* trilithium niobate in Pmn21: hybrid DFT (HSE06) enthalpy of formation -2.50 eV per atom
* Sc2IrAl in Fm-3m, Hf_Sc, 1 of 16 replaced: HSE12s mean density of states in a window of roughly ±0.4 eV centred on EF 0.252 states/eV per atom
* Y3Ni6Al2 in Im-3m: r²SCAN+SOC mean density of states in a window of roughly ±0.4 eV centred on EF 0.610 states/eV per atom
* Ir6Pt4NiPd in P-1: hybrid DFT (HSE06) enthalpy of formation 0.08 eV per atom
* actinium oxybromide in P4/nmm, Se_Br, with 12.5% selenium: DFT (PBEsol) total magnetization of the cell 1 Bohr magnetons, largest local magnetic moment (spin contribution) 0.565 Bohr magnetons
* Y5CuTe4 in I4/m, Ag_Cu, 1 of 4 replaced: DFT (r2SCAN) mean density of states in a window of roughly ±0.4 eV centred on EF 0.517 states/eV per atom
* W2PtPd3 in Pmm2, (110) surface, 4.5 Å film: DFT (PBEsol) E_surf 2.19 J/m²
* La6In2GaGe in F222: DFT (r2SCAN) (remark: doubtful: the cell and its end members may not have kept one structure) enthalpy of mixing ΔH_mix from the Fmmm end members La3InGa and La3InGe -2.765 meV per atom
* beta-zinc diphosphide in P21/c, Pb_Zn (site 1 of 2), 1 of 16 replaced: hybrid DFT (HSE06) (remark: doubtful) calculated largest Eg near the Fermi energy 0.769 eV; vs observed: undoped ZnP2 (P21/c): band gap = 1.6 eV (a direct gap, at an unstated temperature, from exciton absorption spectra)
* ordered Rb0.5K0.5ScS2 in P-6m2: hybrid DFT (HSE06) calculated largest Eg near the Fermi energy 2.816 eV, calculated ε(lowest unoccupied) − ε(highest occupied) 2.816 eV
* SrHgAs2O7 in P-1, F_O (site 4 of 7), 1 of 28 replaced: DFT (r2SCAN) a-axis lattice constant 5.934 Å, length of lattice vector b 7.332 Å, c lattice constant 7.485 Å, mean separation between the doped site and its nearest neighbour (NN) 1.768 Å, ΔV_atom/V_atom 1.734 %
* Co2NiCu in I-4m2, V_Co⁰ (site 2 of 2), relative to the pure elements, supercell of 32 atoms: DFT (r2SCAN) E_form 1.63 eV
* Ba4HfO6 in R-3c, La_Ba (6-fold site), 1 of 16 replaced: DD-RSH-CAM (remark: doubtful) total magnetization of the cell 1 Bohr magnetons
* InGaS3 in Cmc21, 2D sheet, 2-layer slab: LAK ionization potential (IP) 7.21 eV
* Na2PbCdCl6 in R3, Pb_Na⁰ (site 2 of 2), relative to the pure elements, supercell of 30 atoms: r²SCAN+rVV10 E_form 3.81 eV
* Ru4Ir4Ni(110) in I4/mmm, t_film = 11.3 Å: DFT-LDA work function 5.31 eV
* ordered Hf0.5Zr0.5Si2C3 in Cm: MACE-MPA-0 (machine-learned potential) Debye temperature from elastic constants 477.2 K
* ordered Al0.5In0.5O in I4mm: DFT (r2SCAN) average volume per atom 15.0 Å³ per atom
* TiMn3Ir2Al2 in P-4m2: PBEsol+DMFT maximum long-time d-shell magnetic moment in the paramagnetic phase 2.708 Bohr magnetons, instantaneous d-shell moment (maximum over sites) 3.061 Bohr magnetons
* ordered SnPtS3.5Te0.5 in Cm, Pt_S⁰ (site 5 of 5), relative to the pure elements, supercell of 24 atoms: DFT (r2SCAN) E_form 1.83 eV
* CoNi7 in Fm-3m: PBEsol+DMFT maximum long-time d-shell magnetic moment in the paramagnetic phase 1.342 Bohr magnetons, instantaneous d-shell moment (maximum over sites) 1.778 Bohr magnetons, mass enhancement m*/m 2.507
* Ga5AlSb6 in Pmm2, Zn substituting for Ga (site 2 of 3), 1 in 10: rVV10 (remark: doubtful: it includes the strain energy of another functional's geometry) ΔE_sub 0.26 eV
* CaTlSCl in R3m, 2D sheet, 1L: hybrid DFT (HSE06) calculated lowest direct band-gap energy E_dir 3.998 eV, hole eff. mass (directional harmonic avg.) 5.549 mₑ
* Li4SrAs2 in R-3m, (11-20) surface, 10.9 Å film: hybrid DFT (HSE06) E_surf 0.83 J/m²